Computed values

Formula; Symmetry; Case; Theory; Remark; Result; expt.
titanium monosulfide (TiS); P6̄m2, hexagonal; (112̄0) surface, 8.2 Å film; PET-OMat-S (machine-learned potential); -; E_surf 1.4 J/m^2; -
AlN; P-6m2; -; rVV10; -; highest phonon frequency at q = 0 for the cell used in the calculation 873.2 cm^-1; -
In₃Ga₂P₄As; R3m, rhombohedral; -; PBE; -; "vt (polycrystal) 2.774 km/s; Debye temperature (elastic) 314.9 K"; -
antimony trisulfide (Sb₂S₃); R3̄m, rhombohedral; -; PBE+D3(BJ); -; theoretical energy band gap 0.2 eV; Sb2S3 (Pnma): band gap 1.62 eV
tetragonal germanium dioxide (100) surface; -; 6.6 Å film; PBE+D3(BJ); -; valence band maximum below the vacuum level 8.5 eV; -
B2 ruthenium aluminide; -; V_{Al}×, 32-atom cell; PBEsol; -; density of states within about 0.4 eV of the Fermi energy 0.843 states/eV per atom; -
YPt₂Si₂ (100) surface; P4/nmm, tetragonal; 4.2 Å film; rev-vdW-DF2; -; vacuum work function 4.6 eV; -
Ge₃Si₂C; P3m1, trigonal; -; GFN1-xTB (tight binding); -; density of states within about 0.4 eV of the Fermi energy 0.114 states/eV per atom; -
pyrite-type nickel disulfide; -; Sn_{Ni}, 12.5% Sn; PBEsol; -; density of states within about 0.4 eV of the Fermi energy 0.673 states/eV per atom; -
C54 titanium disilicide (001) surface; Fddd, orthorhombic; 4.3 Å film; PBE; -; vacuum work function 4.0 eV; TiSi2 (Fddd): work function 3.95 eV
TiWAl6; C2/m; neutral W-on-Al antisite (next to 8 Al, 1 Ti and 3 W), 24-atom cell, from the pure elements; AM05; doubtful: it includes the strain energy of another functional's geometry; formation energy E_f 2.2 eV; -
AlGa₂As₃; Imm2, orthorhombic; Fe_{Ga}, 1 in 10; r²SCAN; doubtful: it includes the strain energy of another functional's geometry; substitution energy 1.6 eV; -
Li₂Sn₅; P4/mbm, tetragonal; -; PBEsol; -; "a-axis lattice constant 10.21 Å; cell length c 3.077 Å; ρ_calc 6.284 g/cm^3; mean NN distance 2.993 Å; shortest nearest-neighbor distance 2.940 Å"; a = 10.274, c = 3.125 Å (diffraction)
ordered W₀.₅Mo₀.₅Se₂; Cc, monoclinic; atomically thin sheet, 2 layers; PBE+D3(BJ); -; directionally averaged hole effective mass (harmonic mean) 1.230 mₑ; -
Mn₃Co₃AsP₂; P6̄2m, hexagonal; -; PBE; -; volume 12 Å³/atom; -
PtCuAl₃ (112̄0) surface; P3m1, trigonal; 6.3 Å film; PBE; doubtful: it includes the strain energy of another functional's geometry; E_surf 1.2 J/m^2; -
NaTl-type LiZn (111) surface; Fd3̄m, cubic; 10.5 Å film; LDA; doubtful: it includes the strain energy of another functional's geometry; E_surf 0.8 J/m^2; -
MgAgAs-type hafnium nickel tin (110) surface; -; 10.8 Å film; PW91; doubtful: it includes the strain energy of another functional's geometry; E_surf 2.0 J/m^2; -
NbV₂MoO₆; R3, rhombohedral; -; PBE+D2; doubtful; maximum local spin moment 1.343 Bohr magnetons; -
MgBe2B2O6; Pnnm; -; PBEsol; -; average distance d_avg from Be to the 6 nearest atoms 1.904 Å; -
chalcopyrite magnesium silicon nitride; -; V_{Si}×, 32-atom cell, from the pure elements; MACE-MPA-0 (machine-learned potential); -; formation energy E_f 12.1 eV; -
Sn₃GeHfSiN₈; Pm, monoclinic; -; PBEsol; -; volume 15 Å³/atom; -
ordered Cd₀.₅Zn₀.₅Se; Pmc2₁, orthorhombic; -; PET-OMat-S (machine-learned potential); -; "isotropic shear modulus μ (Hill approximation) 19.54 GPa; polycrystalline Young's modulus (Hill) 51.82 GPa; Poisson's ratio νH in the Hill approximation 0.326; speed of sound (longitudinal, polycrystalline) 3.800 km/s; vt (polycrystal) 1.932 km/s; Debye temperature (elastic) 215.9 K"; -
LaFePtSi₂; I4̄m2, tetragonal; -; PBE; -; "a-axis lattice constant 4.088 Å; cell length c 10.31 Å; ρ_calc 8.596 g/cm^3; mean NN distance 2.556 Å; shortest nearest-neighbor distance 2.401 Å"; -
InGa2As3; Imm2; (100) surface, 4.1 Å film; LDA; -; "mean NN distance 2.420 Å; slab thickness between the outermost nuclei 2.566 Å; shortest nearest-neighbor distance 2.386 Å"; -
2H-WTe2; P63/mmc; sheet, 1 layer; optB86b-vdW; -; conduction band minimum below the vacuum level 3.7 eV; -
HfTiCSi; Pmn21; (100) surface, 6.1 Å film; r²SCAN; doubtful: it includes the strain energy of another functional's geometry; E_surf 2.3 J/m^2; -
BiInAsSb; R3m, rhombohedral; -; PET-OMat-S (machine-learned potential); -; volume 28 Å³/atom; -
rock-salt titanium nitride (001) surface; Fm3̄m, cubic; 10.6 Å film; PBEsol; doubtful: it includes the strain energy of another functional's geometry; E_surf 1.5 J/m^2; -
β-indium monoselenide; P6₃/mmc, hexagonal; atomically thin sheet, 2 layers; r²SCAN+D3(BJ); -; conduction band minimum below the vacuum level 4.4 eV; InSe (layered, R3m): electron affinity 4.45 eV (few layers)
δ-GaSe; P63mc; sheet, 2 layers; HSE06@PBE; -; valence band maximum below the vacuum level 5.8 eV; GaSe (P-6m2): ionisation energy 5.4 eV (ultraviolet photoemission in ultrahigh vacuum)
ordered Hf₀.₅Ti₀.₅Ge (010) surface; Amm2, orthorhombic; 5.8 Å film; PBE; -; "mean NN distance 2.679 Å; slab thickness between the outermost nuclei 4.204 Å; shortest nearest-neighbor distance 2.635 Å"; -